PET-OMAD-S (machine-learned potential) gives AgZr2 [I4/mmm] a cell volume per atom of 21 Å³ per atom. When AgZr2 (I4/mmm) is measured, the volume is 21.08 Å³/atom (diffraction).
SevenNet-0 (machine-learned potential) predicts that Co3Pd2 [C2/m] has a cell volume per atom of 13 Å³ per atom.